First-principles data

* Zr₆Zn₄InSn [I4/mmm]: PET-OMAD-S (machine-learned potential) V/N 18.9 Å³/atom
* AlPTeSe3 [P1]: PBEsol+D3 V/N 26.2 Å³/atom
* BaNi2Pb2O7 [I4/mmm]: r²SCAN (remark: not the ground state) V/N 13.4 Å³/atom
* KCaAs [P4/nmm]: PBEsol+D3(BJ) V/N 30.7 Å³/atom
* CsCd₄P₂As [P4/mmm]: r²SCAN V/N 27.0 Å³/atom
* Cs2NaLiTeSe [I212121]: PET-OMat-S (machine-learned potential) V/N 36.0 Å³/atom
* Zr2SnN [R-3m]: r²SCAN V/N 17.5 Å³/atom
* MgBe2Zn2Se5 [R3m]: GGA-PBEsol V/N 20.8 Å³/atom
* AgAu₅Zn₄ [C2/m]: HSE V/N 16.3 Å³/atom
* Li₄ZnN₂ [R3̄m]: GGA-PBEsol V/N 10.1 Å³/atom
* SrSnF₆ [R3̄m]: GGA-PBEsol V/N 13.7 Å³/atom
* ScPt₃Al₂ [P4/mmm]: r²SCAN V/N 15.4 Å³/atom
* γ-CuTi-type TiAg: r²SCAN V/N 17.1 Å³/atom; vs observed: TiAg (P4/mmm): volume 17.17 Å³/atom (diffraction)
* Ba₂SrS₃ [Immm]: WC V/N 30.4 Å³/atom
* CaCu4P2 [R-3m], +1% biaxial strain in the (0001) plane: PET-OMAD-S (machine-learned potential) V/N 14.5 Å³/atom
* CuGePS [R3m]: GGA-PBEsol V/N 18.4 Å³/atom
* L12 TiRh₃: HSE03 V/N 13.8 Å³/atom; vs observed: volume 13.96 Å³/atom (diffraction)
* ZrAu [P4/mmm]: r²SCAN V/N 19.6 Å³/atom
* α-TiPt: BEEF-vdW V/N 15.8 Å³/atom; vs observed: TiPt (Pm-3m): volume 16.26 Å³/atom (diffraction)
* Pb₂Fe₂OS₂F₂ [I4/mmm], -2% isotropic strain within the (001) plane: r²SCAN V/N 16.2 Å³/atom
* MoWS₆ [P4/n]: r²SCAN (remark: doubtful: it relaxed to a cell whose proportions differ from the given one's by over 8%) V/N 25.1 Å³/atom
* K4CdP2 [R-3m]: r²SCAN V/N 36.1 Å³/atom
* Cs₂CdZnF₆ [Fm3̄m]: PBEsol+U V/N 16.2 Å³/atom
* Mg2CdP2 [P3m1]: PET-OMat-S (machine-learned potential) V/N 20.2 Å³/atom